Computed values

monoclinic ZrHf3Se6Te2 [#10]
functional: mBEEF
density of states within about 0.4 eV of the Fermi level: 0.150 states/eV per atom

TaVN2 [P-6]
functional: DFT (LDA)
energy of formation: -1.49 eV per atom

monoclinic Tl2HSBr [#11], +1% uniaxial strain along [100]
functional: RS-DDH
calculated smallest direct gap: 2.776 eV

CdAlSbS [R3m]
functional: DFT-PBEsol
volume: 26.9 Å³ per atom

Hf2TaN [Cmmm]
functional: hybrid DFT (HSE06)
lowest optical phonon at the zone centre (negative if imaginary): 113.3 cm⁻¹

rhombohedral Mo2NbTiO6 [#146]
functional: CHGNet 0.3.0 (machine-learned potential)
remark: doubtful: it relaxed to a cell whose proportions differ from the given one's by over 8%
volume: 11.9 Å³ per atom

CdCo2P2 [I4/mmm], +1.5% biaxial strain in the (100) plane
functional: DFT (r2SCAN)
remark: without LO-TO splitting
top optical phonon: 434 cm⁻¹

monoclinic Sr6Te4SSe [#12]
functional: DFT (r2SCAN)
remark: doubtful
mean electron mass: 0.39 electron masses

Hf2ZrSeTe5 [P3m1], at 4 GPa
functional: rVV10
lowest optical phonon at the zone centre (negative if imaginary): 27.01 cm⁻¹

MoWRh6 [P-6m2]
functional: DFT-PBEsol
volume: 13.8 Å³ per atom

tetragonal ZrHfO4 [#119]
functional: MS-B86bl
volume: 14.3 Å³ per atom

orthorhombic InAuRhY [#47]
functional: DFT-PBEsol
density of states within about 0.2 eV of the Fermi level: 0.470 states/eV per atom
mean Fermi velocity: 6.164 10⁵ m/s
shear modulus (Hill average): 32.74 GPa
Young's modulus (Hill average): 90.07 GPa
Drude plasma energy (mean over directions): 5.524 eV
resistivity times mean free path, ρλ (mean over directions): 11.94 10⁻¹⁶ Ω m²

CsCl-type AlRh
functional: HSE12s
density of states within about 0.4 eV of the Fermi level: 0.224 states/eV per atom

trigonal Li6NBr3 [#164]
functional: TPSS
volume: 16.4 Å³ per atom
measured: Li6NBr3 (Fm-3m): volume = 17.59 Å³/atom (diffraction)

Nb3Rh [Pm-3n]
functional: DFT (r2SCAN)
density of states within about 0.4 eV of the Fermi level: 0.820 states/eV per atom
shear modulus (Hill average): 93.67 GPa
Young's modulus (Hill average): 245.3 GPa
elastic constant C11: 400.6 GPa
elastic constant C12: 121.5 GPa
elastic constant C44: 71.35 GPa

monoclinic BiPb2Cd2As3 [#5]
functional: DFT (r2SCAN)
remark: without LO-TO splitting
top optical phonon: 193 cm⁻¹